Simulation summary

1. Cs3YF6 (space group P21/c, monoclinic): r²SCAN volume 24 Å^3/atom; vs experimental value: Cs3YF6 (I4/mmm): volume = 23.21 Å³/atom (diffraction)